Relaxed structures from a DFT study of Mn on Mo's site in MoSe2 (P63/mmc)

They can include metastable forms and reference structures, such as a clean host or a free molecule. Learned potentials proposed many of the starting structures, and made any amorphous part.

A periodic cell (MnMo37Se76, charge -2, atomic moments summing to 3 μB), relaxed in r2SCAN+rVV10:
114
Lattice="-11.5687 -8.5875 0 -13.2214 5.725 0 -6.6107 0 -13.0926" pbc="T T T"
Se -24.783 -4.776 -11.474
Se -21.485 -4.767 -11.477
Se -14.872 -4.77 -11.476
Se -26.429 -1.921 -11.494
Se -23.129 -1.905 -11.477
Se -19.826 -1.888 -11.494
Se -16.532 -1.891 -11.495
Se -13.228 -1.909 -11.473
Se -9.933 -1.912 -11.494
Se -24.792 0.949 -11.477
Se -11.576 0.943 -11.495
Se -21.489 0.961 -11.477
Se -18.175 0.964 -11.475
Se -14.872 0.955 -11.48
Se -19.832 3.816 -11.477
Se -16.509 3.816 -11.496
Se -16.559 -7.614 -11.412
Se -18.179 -4.803 -11.413
Se -8.228 0.975 -11.41
Mn -18.176 -6.67 -9.82
Mo -14.806 -6.672 -9.82
Mo -26.438 -3.819 -9.82
Mo -23.134 -3.814 -9.82
Mo -19.872 -3.759 -9.82
Mo -16.486 -3.76 -9.82
Mo -13.221 -3.82 -9.82
Mo -24.788 -0.966 -9.82
Mo -11.572 -0.954 -9.82
Mo -8.289 -1.017 -9.82
Mo -21.474 -0.945 -9.82
Mo -18.177 -0.947 -9.82
Mo -14.887 -0.947 -9.82
Mo -23.149 1.914 -9.82
Mo -19.834 1.911 -9.82
Mo -16.513 1.919 -9.82
Mo -13.217 1.894 -9.82
Mo -9.982 1.919 -9.82
Mo -18.152 4.709 -9.82
Se -16.559 -7.614 -8.229
Se -21.485 -4.767 -8.163
Se -18.179 -4.803 -8.226
Se -14.872 -4.771 -8.164
Se -11.571 -4.776 -8.162
Se -23.129 -1.905 -8.162
Se -13.229 -1.909 -8.166
Se -21.489 0.961 -8.162
Se -18.175 0.964 -8.165
Se -14.872 0.955 -8.159
Se -8.228 0.975 -8.231
Se -19.832 3.816 -8.163
Se -13.214 3.812 -8.165
Se -26.429 -1.921 -8.146
Se -19.826 -1.888 -8.146
Se -16.532 -1.892 -8.144
Se -9.933 -1.912 -8.146
Se -11.577 0.943 -8.144
Se -16.51 3.816 -8.144
Se -18.178 -6.679 -4.935
Se -14.874 -6.679 -4.935
Se -11.568 -6.678 -4.934
Se -23.138 -3.815 -4.933
Se -19.831 -3.817 -4.936
Se -16.527 -3.817 -4.936
Se -13.22 -3.816 -4.933
Se -9.915 -3.817 -4.933
Se -21.485 -0.953 -4.933
Se -18.179 -0.954 -4.934
Se -14.872 -0.954 -4.933
Se -11.568 -0.955 -4.934
Se -8.263 -0.952 -4.937
Se -4.956 -0.951 -4.936
Se -19.832 1.908 -4.934
Se -16.526 1.909 -4.933
Se -13.221 1.911 -4.932
Se -9.914 1.909 -4.936
Se -14.872 4.771 -4.933
Mo -13.221 -7.632 -3.273
Mo -21.484 -4.77 -3.274
Mo -18.179 -4.771 -3.274
Mo -14.873 -4.771 -3.273
Mo -11.568 -4.77 -3.272
Mo -8.263 -4.771 -3.271
Mo -23.137 -1.907 -3.272
Mo -19.832 -1.908 -3.273
Mo -16.526 -1.909 -3.274
Mo -13.22 -1.909 -3.271
Mo -9.914 -1.908 -3.273
Mo -6.61 -1.907 -3.276
Mo -18.179 0.955 -3.273
Mo -14.873 0.955 -3.273
Mo -11.567 0.955 -3.274
Mo -8.262 0.955 -3.274
Mo -4.956 0.955 -3.273
Mo -16.526 3.818 -3.273
Mo -13.221 3.818 -3.271
Se -14.872 -6.679 -1.611
Se -11.568 -6.679 -1.611
Se -23.136 -3.814 -1.61
Se -19.831 -3.817 -1.613
Se -16.527 -3.817 -1.613
Se -13.22 -3.818 -1.61
Se -9.917 -3.816 -1.61
Se -6.61 -3.815 -1.612
Se -21.485 -0.955 -1.61
Se -18.179 -0.954 -1.613
Se -14.874 -0.954 -1.613
Se -11.567 -0.953 -1.613
Se -8.262 -0.953 -1.614
Se -4.958 -0.954 -1.613
Se -16.526 1.909 -1.613
Se -13.22 1.908 -1.611
Se -9.915 1.909 -1.614
Se -6.61 1.909 -1.613
Se -14.874 4.774 -1.61

A periodic cell (MnMo37Se76, atomic moments summing to 1.3 μB), relaxed in r2SCAN+rVV10 with forces of up to 0.14 eV/Å left:
114
Lattice="-11.5687 -8.5875 0 -13.2214 5.725 0 -6.6107 0 -13.0926" pbc="T T T"
Se -24.792 -4.783 -11.475
Se -21.48 -4.783 -11.478
Se -14.885 -4.783 -11.475
Se -26.458 -1.927 -11.485
Se -23.148 -1.921 -11.479
Se -19.833 -1.899 -11.487
Se -16.522 -1.894 -11.49
Se -13.216 -1.918 -11.475
Se -9.915 -1.924 -11.492
Se -24.798 0.94 -11.479
Se -21.497 0.936 -11.478
Se -18.174 0.945 -11.477
Se -14.864 0.949 -11.479
Se -11.554 0.937 -11.485
Se -19.833 3.769 -11.493
Se -16.531 3.807 -11.492
Se -16.605 -7.625 -11.412
Se -18.176 -4.771 -11.443
Se -8.176 0.965 -11.402
Mo -14.869 -6.699 -9.82
Mn -18.167 -6.589 -9.82
Mo -26.455 -3.829 -9.819
Mo -23.139 -3.828 -9.819
Mo -19.843 -3.788 -9.82
Mo -16.522 -3.779 -9.82
Mo -13.226 -3.83 -9.819
Mo -24.806 -0.97 -9.819
Mo -21.494 -0.967 -9.82
Mo -18.175 -0.96 -9.819
Mo -14.87 -0.958 -9.819
Mo -11.556 -0.965 -9.819
Mo -8.248 -1.039 -9.819
Mo -23.15 1.899 -9.819
Mo -19.837 1.882 -9.82
Mo -16.517 1.906 -9.819
Mo -13.208 1.895 -9.819
Mo -9.922 1.893 -9.82
Mo -18.2 4.688 -9.82
Se -16.604 -7.625 -8.227
Se -21.48 -4.783 -8.162
Se -18.176 -4.772 -8.197
Se -14.885 -4.783 -8.164
Se -11.576 -4.785 -8.16
Se -26.458 -1.927 -8.154
Se -23.148 -1.921 -8.16
Se -19.833 -1.9 -8.153
Se -13.216 -1.918 -8.163
Se -21.496 0.936 -8.161
Se -18.173 0.945 -8.162
Se -14.864 0.949 -8.16
Se -11.554 0.937 -8.154
Se -8.176 0.965 -8.238
Se -13.223 3.805 -8.163
Se -16.522 -1.894 -8.149
Se -9.915 -1.924 -8.147
Se -19.832 3.769 -8.146
Se -16.531 3.807 -8.147
Se -18.178 -6.679 -4.929
Se -14.876 -6.68 -4.934
Se -11.568 -6.679 -4.935
Se -23.137 -3.818 -4.932
Se -19.83 -3.817 -4.932
Se -16.527 -3.818 -4.932
Se -13.222 -3.817 -4.933
Se -9.914 -3.817 -4.933
Se -21.484 -0.954 -4.932
Se -18.179 -0.954 -4.931
Se -14.874 -0.954 -4.932
Se -11.568 -0.954 -4.933
Se -8.262 -0.951 -4.934
Se -4.957 -0.952 -4.933
Se -19.832 1.907 -4.932
Se -16.527 1.909 -4.932
Se -13.221 1.909 -4.932
Se -9.913 1.908 -4.934
Se -14.873 4.77 -4.932
Mo -13.22 -7.633 -3.275
Mo -21.484 -4.771 -3.273
Mo -18.178 -4.771 -3.271
Mo -14.873 -4.772 -3.273
Mo -11.567 -4.771 -3.275
Mo -8.263 -4.772 -3.272
Mo -23.137 -1.908 -3.275
Mo -19.832 -1.908 -3.272
Mo -16.526 -1.909 -3.272
Mo -13.22 -1.908 -3.273
Mo -9.914 -1.908 -3.274
Mo -6.61 -1.908 -3.274
Mo -18.179 0.955 -3.273
Mo -14.873 0.954 -3.273
Mo -11.567 0.955 -3.274
Mo -8.262 0.955 -3.272
Mo -4.957 0.955 -3.271
Mo -16.526 3.817 -3.273
Mo -13.221 3.817 -3.272
Se -14.87 -6.68 -1.612
Se -11.568 -6.679 -1.617
Se -23.137 -3.815 -1.613
Se -19.832 -3.816 -1.613
Se -16.525 -3.817 -1.613
Se -13.219 -3.817 -1.613
Se -9.917 -3.816 -1.613
Se -6.611 -3.816 -1.614
Se -21.486 -0.956 -1.612
Se -18.179 -0.954 -1.613
Se -14.873 -0.954 -1.614
Se -11.567 -0.953 -1.615
Se -8.262 -0.954 -1.614
Se -4.958 -0.955 -1.613
Se -16.526 1.909 -1.614
Se -13.221 1.907 -1.614
Se -9.916 1.909 -1.614
Se -6.609 1.908 -1.611
Se -14.874 4.774 -1.613

A periodic cell (MnMo17Se36, charge +1), relaxed in HSE06 with forces of up to 0.14 eV/Å left:
54
Lattice="9.916 0 0 4.958 8.5875 0 0 0 13.0926" pbc="T T T"
Se 4.973 0.962 1.637
Se 3.319 3.825 1.627
Se 6.622 3.828 1.627
Se 4.972 6.684 1.626
Se 8.28 6.69 1.622
Se 11.582 6.689 1.635
Se 1.596 0.99 1.697
Se 8.352 1.005 1.704
Se 9.918 3.755 1.694
Mo 3.315 1.921 3.271
Mo 6.622 1.924 3.275
Mn 9.921 1.913 3.27
Mo 4.966 4.774 3.273
Mo 8.258 4.783 3.272
Mo 11.585 4.771 3.271
Mo 6.618 7.62 3.272
Mo 9.925 7.638 3.273
Mo 13.241 7.633 3.275
Se 1.593 0.992 4.844
Se 9.92 3.749 4.844
Se 4.971 0.961 4.909
Se 8.346 1 4.854
Se 3.318 3.824 4.917
Se 6.622 3.828 4.92
Se 4.973 6.683 4.92
Se 8.28 6.689 4.923
Se 11.581 6.686 4.911
Se 3.318 1.915 8.183
Se 6.625 1.915 8.183
Se 9.93 1.916 8.186
Se 4.971 4.779 8.186
Se 8.277 4.778 8.183
Se 11.581 4.779 8.183
Se 6.624 7.642 8.184
Se 9.929 7.641 8.185
Se 13.234 7.642 8.183
Mo 1.67 0.966 9.819
Mo 4.975 0.966 9.819
Mo 8.28 0.966 9.819
Mo 3.321 3.827 9.819
Mo 6.629 3.827 9.818
Mo 9.933 3.829 9.818
Mo 4.975 6.693 9.819
Mo 8.28 6.69 9.819
Mo 11.587 6.691 9.819
Se 3.318 1.915 11.454
Se 6.624 1.916 11.454
Se 9.93 1.917 11.452
Se 4.971 4.778 11.451
Se 8.278 4.778 11.454
Se 11.581 4.778 11.454
Se 6.624 7.642 11.454
Se 9.929 7.641 11.452
Se 13.234 7.642 11.454

A periodic cell (MnMo17Se36, charge +1), relaxed in HSE06:
54
Lattice="9.916 0 0 4.958 8.5875 0 0 0 13.0926" pbc="T T T"
Se 4.972 0.95 1.618
Se 3.312 3.821 1.64
Se 6.621 3.827 1.636
Se 4.971 6.682 1.636
Se 8.29 6.696 1.608
Se 11.57 6.696 1.616
Se 1.645 0.961 1.674
Se 8.306 0.978 1.679
Se 9.92 3.813 1.671
Mo 3.35 1.903 3.273
Mo 6.583 1.914 3.273
Mn 9.934 1.922 3.273
Mo 4.964 4.772 3.273
Mo 8.252 4.824 3.273
Mo 11.587 4.814 3.272
Mo 6.649 7.594 3.273
Mo 9.928 7.64 3.273
Mo 13.212 7.602 3.272
Se 4.972 0.949 4.927
Se 1.646 0.961 4.873
Se 8.306 0.976 4.866
Se 3.312 3.821 4.905
Se 6.622 3.826 4.909
Se 9.92 3.812 4.873
Se 4.972 6.681 4.91
Se 8.29 6.695 4.938
Se 11.571 6.695 4.929
Se 3.318 1.915 8.184
Se 6.624 1.915 8.184
Se 9.929 1.916 8.185
Se 4.971 4.778 8.185
Se 8.277 4.778 8.184
Se 11.581 4.778 8.184
Se 6.623 7.642 8.184
Se 9.929 7.641 8.186
Se 13.235 7.642 8.183
Mo 1.669 0.966 9.819
Mo 4.975 0.967 9.819
Mo 8.281 0.966 9.819
Mo 3.322 3.828 9.819
Mo 6.628 3.828 9.819
Mo 9.933 3.828 9.818
Mo 4.975 6.691 9.819
Mo 8.28 6.69 9.819
Mo 11.587 6.69 9.819
Se 3.318 1.916 11.454
Se 6.625 1.916 11.454
Se 9.929 1.916 11.452
Se 4.971 4.778 11.453
Se 8.277 4.778 11.454
Se 11.581 4.778 11.454
Se 6.623 7.642 11.454
Se 9.93 7.641 11.451
Se 13.234 7.642 11.454

A periodic cell (MnMo17Se36, net moment 1 μB), relaxed in HSE06:
54
Lattice="9.916 0 0 4.958 8.5875 0 0 0 13.0926" pbc="T T T"
Se 4.971 0.949 1.615
Se 3.298 3.808 1.65
Se 6.634 3.814 1.648
Se 4.969 6.644 1.623
Se 8.28 6.712 1.604
Se 11.572 6.712 1.606
Se 1.621 0.955 1.691
Se 8.34 0.974 1.705
Se 9.925 3.867 1.661
Mo 3.348 1.883 3.273
Mo 6.585 1.898 3.273
Mn 9.955 2.007 3.273
Mo 4.964 4.758 3.273
Mo 11.577 4.844 3.273
Mo 8.262 4.855 3.273
Mo 6.609 7.547 3.272
Mo 9.923 7.65 3.273
Mo 13.242 7.559 3.272
Se 8.34 0.973 4.84
Se 4.971 0.948 4.931
Se 1.622 0.955 4.856
Se 3.298 3.807 4.895
Se 6.635 3.814 4.897
Se 9.926 3.868 4.885
Se 4.969 6.644 4.922
Se 8.28 6.711 4.941
Se 11.574 6.713 4.938
Se 3.317 1.914 8.182
Se 6.625 1.914 8.182
Se 9.929 1.915 8.183
Se 4.97 4.774 8.183
Se 8.276 4.777 8.183
Se 11.581 4.777 8.182
Se 6.622 7.64 8.184
Se 9.929 7.641 8.185
Se 13.235 7.641 8.183
Mo 1.668 0.964 9.819
Mo 4.974 0.966 9.819
Mo 8.281 0.965 9.819
Mo 3.32 3.825 9.819
Mo 6.627 3.825 9.819
Mo 9.932 3.826 9.819
Mo 4.974 6.687 9.819
Mo 8.279 6.689 9.819
Mo 11.586 6.689 9.819
Se 3.317 1.914 11.456
Se 6.625 1.913 11.456
Se 9.929 1.915 11.455
Se 4.97 4.774 11.455
Se 8.276 4.777 11.454
Se 11.582 4.777 11.455
Se 6.622 7.64 11.454
Se 9.93 7.641 11.453
Se 13.235 7.64 11.455

A periodic cell (MnMo17Se36, charge -1, net moment 2 μB), relaxed in HSE06:
54
Lattice="9.916 0 0 4.958 8.5875 0 0 0 13.0926" pbc="T T T"
Se 4.984 0.944 1.601
Se 6.593 3.829 1.633
Se 4.957 6.657 1.63
Se 8.28 6.69 1.62
Se 11.568 6.709 1.602
Se 1.645 0.938 1.678
Se 8.336 0.996 1.707
Se 3.271 3.8 1.654
Se 9.897 3.824 1.675
Mo 3.356 1.858 3.269
Mo 6.556 1.941 3.271
Mn 9.991 1.958 3.27
Mo 4.942 4.762 3.269
Mo 8.208 4.815 3.27
Mo 11.546 4.843 3.27
Mo 6.618 7.561 3.269
Mo 9.934 7.645 3.269
Mo 13.223 7.567 3.268
Se 8.336 0.995 4.833
Se 1.645 0.938 4.86
Se 4.982 0.943 4.939
Se 3.271 3.8 4.885
Se 6.593 3.829 4.907
Se 9.897 3.825 4.865
Se 4.957 6.658 4.908
Se 8.279 6.691 4.919
Se 11.57 6.709 4.937
Se 3.304 1.907 8.178
Se 6.612 1.908 8.178
Se 9.916 1.909 8.178
Se 4.955 4.769 8.179
Se 8.262 4.77 8.179
Se 11.567 4.77 8.178
Se 6.609 7.633 8.179
Se 9.916 7.634 8.18
Se 13.222 7.635 8.178
Mo 1.654 0.957 9.816
Mo 4.961 0.959 9.816
Mo 8.268 0.958 9.816
Mo 3.306 3.818 9.816
Mo 6.612 3.819 9.816
Mo 9.918 3.819 9.817
Mo 4.96 6.681 9.816
Mo 8.265 6.682 9.816
Mo 11.573 6.682 9.816
Se 3.304 1.907 11.455
Se 6.612 1.908 11.454
Se 9.916 1.908 11.454
Se 4.955 4.769 11.454
Se 8.262 4.77 11.453
Se 11.567 4.77 11.454
Se 6.609 7.633 11.453
Se 9.917 7.633 11.452
Se 13.222 7.634 11.454

A periodic cell (MnMo17Se36, charge -2, net moment 3 μB), relaxed in HSE06 with forces of up to 0.13 eV/Å left:
54
Lattice="9.916 0 0 4.958 8.5875 0 0 0 13.0926" pbc="T T T"
Se 4.964 0.943 1.593
Se 3.301 3.817 1.644
Se 6.611 3.826 1.641
Se 4.965 6.672 1.638
Se 8.283 6.693 1.62
Se 11.557 6.693 1.599
Se 1.623 0.97 1.695
Se 8.299 0.975 1.703
Se 9.915 3.79 1.692
Mo 3.372 1.902 3.269
Mo 6.537 1.919 3.27
Mn 9.924 1.919 3.27
Mo 4.955 4.769 3.269
Mo 8.232 4.822 3.27
Mo 11.592 4.831 3.27
Mo 6.633 7.578 3.269
Mo 9.92 7.639 3.269
Mo 13.199 7.564 3.269
Se 1.623 0.97 4.844
Se 8.299 0.975 4.835
Se 9.915 3.79 4.849
Se 4.962 0.941 4.946
Se 3.301 3.817 4.896
Se 6.612 3.827 4.898
Se 4.964 6.672 4.9
Se 8.282 6.694 4.919
Se 11.56 6.695 4.94
Se 3.304 1.908 8.176
Se 6.613 1.908 8.176
Se 9.916 1.91 8.177
Se 4.958 4.771 8.177
Se 8.264 4.771 8.177
Se 11.568 4.77 8.177
Se 6.61 7.633 8.177
Se 9.917 7.635 8.179
Se 13.222 7.635 8.176
Mo 1.657 0.957 9.815
Mo 4.963 0.96 9.816
Mo 8.267 0.958 9.816
Mo 3.306 3.819 9.816
Mo 6.616 3.82 9.816
Mo 9.92 3.821 9.817
Mo 4.962 6.683 9.816
Mo 8.265 6.682 9.816
Mo 11.575 6.683 9.816
Se 3.304 1.908 11.456
Se 6.613 1.908 11.457
Se 9.917 1.907 11.455
Se 4.958 4.77 11.455
Se 8.263 4.771 11.456
Se 11.569 4.77 11.456
Se 6.611 7.635 11.456
Se 9.918 7.634 11.454
Se 13.222 7.635 11.456

A periodic cell (MnMo17Se36, charge -3), relaxed in HSE06 with forces of up to 0.10 eV/Å left:
54
Lattice="9.916 0 0 4.958 8.5875 0 0 0 13.0926" pbc="T T T"
Se 4.992 0.948 1.567
Se 6.63 3.805 1.646
Se 9.928 3.862 1.635
Se 4.975 6.643 1.623
Se 8.284 6.699 1.639
Se 11.571 6.708 1.625
Se 3.295 3.788 1.658
Se 1.552 1.011 1.759
Se 8.391 0.997 1.757
Mo 3.417 1.855 3.272
Mo 6.551 1.889 3.273
Mn 9.898 2.159 3.27
Mo 4.965 4.761 3.269
Mo 8.284 4.791 3.27
Mo 11.553 4.81 3.273
Mo 13.247 7.537 3.273
Mo 6.6 7.552 3.272
Mo 9.927 7.682 3.273
Se 1.55 1.01 4.782
Se 8.39 0.994 4.79
Se 3.296 3.791 4.885
Se 6.631 3.809 4.891
Se 9.923 3.857 4.905
Se 4.972 6.639 4.922
Se 8.281 6.696 4.908
Se 11.572 6.706 4.921
Se 4.984 0.945 4.981
Se 3.319 1.908 8.169
Se 6.628 1.905 8.182
Se 9.934 1.914 8.177
Se 4.974 4.775 8.174
Se 8.277 4.774 8.178
Se 11.584 4.772 8.192
Se 6.619 7.633 8.176
Se 9.93 7.645 8.178
Se 13.241 7.644 8.172
Mo 1.673 0.958 9.818
Mo 4.959 0.966 9.822
Mo 8.295 0.956 9.82
Mo 3.337 3.81 9.82
Mo 6.623 3.827 9.818
Mo 9.926 3.822 9.823
Mo 4.967 6.686 9.819
Mo 8.275 6.687 9.818
Mo 11.592 6.701 9.818
Se 11.584 4.773 11.449
Se 3.315 1.908 11.471
Se 6.627 1.907 11.459
Se 9.936 1.911 11.468
Se 4.974 4.775 11.464
Se 8.27 4.775 11.459
Se 6.618 7.633 11.46
Se 9.93 7.639 11.46
Se 13.237 7.639 11.464

A periodic cell (MnMo17Se36, charge -3, net moment 4 μB), relaxed in HSE06 with forces of up to 0.24 eV/Å left:
54
Lattice="9.916 0 0 4.958 8.5875 0 0 0 13.0926" pbc="T T T"
Se 4.985 0.947 1.592
Se 6.62 3.829 1.644
Se 4.977 6.671 1.639
Se 8.29 6.705 1.623
Se 11.567 6.703 1.597
Se 1.645 0.967 1.689
Se 8.301 0.962 1.693
Se 3.305 3.818 1.654
Se 9.921 3.812 1.684
Mo 3.396 1.887 3.273
Mo 6.557 1.92 3.273
Mn 9.918 1.956 3.274
Mo 4.968 4.772 3.273
Mo 8.239 4.833 3.273
Mo 11.589 4.847 3.272
Mo 6.639 7.585 3.271
Mo 9.936 7.649 3.272
Mo 13.209 7.559 3.271
Se 1.643 0.968 4.854
Se 8.301 0.961 4.852
Se 3.304 3.819 4.891
Se 6.621 3.83 4.902
Se 9.921 3.813 4.861
Se 4.977 6.672 4.905
Se 8.289 6.706 4.92
Se 11.569 6.704 4.946
Se 4.985 0.945 4.954
Se 3.317 1.917 8.19
Se 6.623 1.914 8.182
Se 9.928 1.917 8.19
Se 4.975 4.777 8.188
Se 8.28 4.781 8.185
Se 11.577 4.78 8.178
Se 6.622 7.636 8.175
Se 9.931 7.642 8.186
Se 13.236 7.639 8.182
Mo 1.67 0.945 9.818
Mo 4.979 0.96 9.819
Mo 8.273 0.957 9.819
Mo 3.317 3.847 9.82
Mo 6.637 3.83 9.821
Mo 9.934 3.837 9.82
Mo 4.975 6.689 9.819
Mo 8.282 6.692 9.818
Mo 11.586 6.687 9.819
Se 3.316 1.916 11.449
Se 9.929 1.916 11.448
Se 6.624 1.913 11.458
Se 4.974 4.777 11.452
Se 8.281 4.782 11.454
Se 11.577 4.78 11.461
Se 6.623 7.636 11.461
Se 9.931 7.64 11.451
Se 13.237 7.639 11.455

A periodic cell (MnMo17Se36, charge -3, net moment 4 μB), relaxed in HSE06:
54
Lattice="9.916 0 0 4.958 8.5875 0 0 0 13.0926" pbc="T T T"
Se 4.964 0.941 1.593
Se 3.302 3.817 1.647
Se 6.611 3.829 1.64
Se 4.964 6.675 1.637
Se 8.284 6.69 1.618
Se 11.559 6.697 1.596
Se 1.637 0.962 1.689
Se 8.279 0.969 1.693
Se 9.917 3.796 1.69
Mo 3.374 1.897 3.271
Mo 6.533 1.921 3.271
Mn 9.916 1.902 3.27
Mo 4.957 4.772 3.27
Mo 8.234 4.823 3.27
Mo 11.592 4.841 3.27
Mo 6.638 7.576 3.269
Mo 9.921 7.638 3.27
Mo 13.196 7.567 3.269
Se 8.28 0.968 4.846
Se 4.963 0.94 4.948
Se 1.637 0.962 4.851
Se 3.302 3.818 4.894
Se 6.612 3.83 4.9
Se 9.917 3.799 4.851
Se 4.963 6.676 4.901
Se 8.283 6.691 4.922
Se 11.561 6.698 4.943
Se 11.567 4.728 8.141
Se 3.305 1.911 8.175
Se 6.609 1.925 8.181
Se 9.943 1.915 8.156
Se 4.949 4.778 8.182
Se 8.274 4.77 8.184
Se 6.606 7.631 8.182
Se 9.925 7.639 8.191
Se 13.189 7.653 8.211
Mo 1.661 0.963 9.815
Mo 4.951 0.987 9.816
Mo 8.312 1.036 9.816
Mo 3.291 3.815 9.816
Mo 6.615 3.835 9.816
Mo 9.941 3.805 9.817
Mo 11.55 6.572 9.816
Mo 4.956 6.683 9.816
Mo 8.267 6.679 9.815
Se 4.949 4.778 11.45
Se 8.273 4.771 11.447
Se 6.607 7.631 11.449
Se 9.925 7.637 11.44
Se 13.19 7.652 11.421
Se 3.305 1.911 11.457
Se 6.609 1.925 11.451
Se 9.944 1.914 11.476
Se 11.568 4.729 11.491

A periodic cell (MnMo17Se36, charge -1, net moment 4 μB), relaxed in HSE06 with forces of up to 0.13 eV/Å left:
54
Lattice="9.916 0 0 4.958 8.5875 0 0 0 13.0926" pbc="T T T"
Se 4.926 0.929 1.569
Se 3.307 3.816 1.644
Se 4.964 6.657 1.628
Se 8.268 6.745 1.577
Se 11.556 6.697 1.601
Se 1.652 0.943 1.653
Se 8.286 0.972 1.714
Se 6.655 3.806 1.684
Se 9.904 3.816 1.702
Mo 6.477 1.825 3.27
Mo 3.358 1.893 3.27
Mn 10.02 1.876 3.269
Mo 4.955 4.767 3.27
Mo 11.595 4.834 3.27
Mo 8.281 4.948 3.271
Mo 6.617 7.571 3.269
Mo 9.901 7.65 3.27
Mo 13.204 7.557 3.269
Se 8.286 0.972 4.825
Se 9.904 3.816 4.837
Se 1.653 0.942 4.888
Se 3.307 3.816 4.896
Se 6.656 3.805 4.855
Se 4.964 6.657 4.911
Se 11.558 6.699 4.939
Se 4.926 0.928 4.971
Se 8.268 6.746 4.963
Se 3.302 1.91 8.179
Se 6.61 1.91 8.178
Se 9.913 1.91 8.178
Se 4.957 4.77 8.177
Se 8.262 4.771 8.179
Se 11.566 4.771 8.178
Se 6.606 7.635 8.18
Se 9.915 7.635 8.181
Se 13.221 7.635 8.178
Mo 1.653 0.96 9.816
Mo 4.961 0.96 9.816
Mo 8.267 0.959 9.816
Mo 3.308 3.822 9.816
Mo 6.613 3.821 9.816
Mo 9.918 3.821 9.816
Mo 4.959 6.682 9.816
Mo 8.265 6.684 9.816
Mo 11.572 6.683 9.816
Se 3.303 1.91 11.453
Se 6.611 1.909 11.455
Se 9.914 1.909 11.454
Se 4.957 4.77 11.455
Se 8.262 4.771 11.454
Se 11.567 4.771 11.454
Se 6.607 7.635 11.452
Se 9.916 7.634 11.451
Se 13.221 7.635 11.454

A periodic cell (MnMo17Se36, charge -1, net moment 2 μB), relaxed in HSE06 with forces of up to 0.13 eV/Å left:
54
Lattice="9.916 0 0 4.958 8.5875 0 0 0 13.0926" pbc="T T T"
Se 4.953 0.931 1.589
Se 3.295 3.815 1.646
Se 6.61 3.818 1.645
Se 4.959 6.674 1.643
Se 8.277 6.694 1.593
Se 11.548 6.692 1.597
Se 1.65 0.957 1.676
Se 8.315 0.987 1.72
Se 9.918 3.826 1.667
Mo 3.369 1.888 3.27
Mo 6.525 1.889 3.27
Mn 10 1.955 3.27
Mo 4.949 4.763 3.27
Mo 8.228 4.844 3.269
Mo 11.582 4.833 3.27
Mo 6.648 7.563 3.27
Mo 9.906 7.634 3.27
Mo 13.176 7.571 3.269
Se 8.315 0.986 4.819
Se 1.651 0.956 4.867
Se 3.295 3.815 4.893
Se 6.611 3.818 4.893
Se 9.919 3.826 4.871
Se 4.958 6.673 4.896
Se 8.277 6.692 4.946
Se 11.55 6.693 4.942
Se 4.952 0.93 4.951
Se 3.303 1.908 8.178
Se 6.611 1.908 8.179
Se 9.915 1.909 8.178
Se 4.956 4.769 8.178
Se 8.262 4.769 8.18
Se 11.567 4.77 8.178
Se 6.607 7.633 8.179
Se 9.915 7.634 8.181
Se 13.221 7.635 8.178
Mo 1.654 0.958 9.816
Mo 4.961 0.958 9.817
Mo 8.268 0.958 9.816
Mo 3.307 3.819 9.816
Mo 6.612 3.819 9.816
Mo 9.919 3.819 9.816
Mo 4.96 6.681 9.816
Mo 8.265 6.682 9.816
Mo 11.572 6.682 9.815
Se 3.303 1.908 11.454
Se 6.612 1.907 11.454
Se 9.915 1.908 11.454
Se 4.956 4.769 11.454
Se 8.262 4.769 11.453
Se 11.567 4.77 11.454
Se 6.608 7.633 11.453
Se 9.916 7.632 11.451
Se 13.221 7.634 11.454

A periodic cell (MnMo17Se36, net moment 3 μB), relaxed in HSE06:
54
Lattice="9.916 0 0 4.958 8.5875 0 0 0 13.0926" pbc="T T T"
Se 4.976 0.946 1.608
Se 6.613 3.825 1.638
Se 4.966 6.679 1.641
Se 8.301 6.698 1.579
Se 11.563 6.699 1.607
Se 1.669 0.93 1.679
Se 8.323 0.986 1.717
Se 3.294 3.812 1.651
Se 9.904 3.844 1.676
Mo 3.363 1.879 3.272
Mo 6.56 1.929 3.274
Mn 10.022 1.975 3.273
Mo 4.962 4.771 3.273
Mo 11.568 4.838 3.273
Mo 8.213 4.87 3.273
Mo 6.683 7.537 3.272
Mo 9.924 7.638 3.272
Mo 13.207 7.575 3.271
Se 8.324 0.985 4.828
Se 1.669 0.93 4.866
Se 4.975 0.944 4.938
Se 3.294 3.812 4.894
Se 6.613 3.825 4.908
Se 9.904 3.844 4.869
Se 4.966 6.679 4.903
Se 11.565 6.699 4.938
Se 8.3 6.698 4.966
Se 3.316 1.915 8.182
Se 6.624 1.915 8.182
Se 9.928 1.915 8.182
Se 4.968 4.776 8.183
Se 8.274 4.777 8.184
Se 11.58 4.777 8.182
Se 6.621 7.64 8.184
Se 9.929 7.642 8.185
Se 13.233 7.642 8.182
Mo 1.667 0.965 9.819
Mo 4.973 0.966 9.819
Mo 8.28 0.965 9.819
Mo 3.319 3.826 9.819
Mo 6.625 3.826 9.819
Mo 9.931 3.826 9.819
Mo 4.972 6.689 9.818
Mo 8.278 6.689 9.819
Mo 11.585 6.689 9.819
Se 3.316 1.915 11.456
Se 6.624 1.915 11.456
Se 9.928 1.915 11.455
Se 4.968 4.777 11.455
Se 8.275 4.777 11.454
Se 11.58 4.777 11.456
Se 6.621 7.64 11.454
Se 9.93 7.641 11.453
Se 13.234 7.641 11.456
